Calculated properties

| Compound | Symmetry | Case | Method | Calculated E_g (direct) [eV] | experiment |
|---|---|---|---|---|---|
| cubic Ge3N4 | I-43d | - | PBE0@PBE | 4.094 | - |
| trigonal ZnCdMgO3 | P3m1 | +1.5% uniaxial deformation along [0001] | HSE06@PBE | 1.917 | - |
| orthorhombic ordered Ge0.5Si0.5O2 | Cmmm | +1.2% uniaxial deformation along [100] | r2SCAN | 3.997 | - |
| hexagonal ZnTe | P6_422 | +2.25% (0001) biaxial strain | HSE06@PBE | 0.839 | unstrained ZnTe (F-43m): band gap 2.39 eV (2 K) |
| ScInSTe2 | - | nanosheet | HSE06 | 1.804 | - |
| GeSi5N8 | Pm | +1% uniaxial strain along [010] | PBEsol | 3.881 | - |
| tetragonal ordered KAgSe0.5Te0.5 | P4mm | uniaxially strained by +2.4% along [001], zero transverse strain | HSE06@PBE | 1.350 | - |
| Mg2GeSiN4 | Pc | at 5 GPa | PBE | 3.899 | - |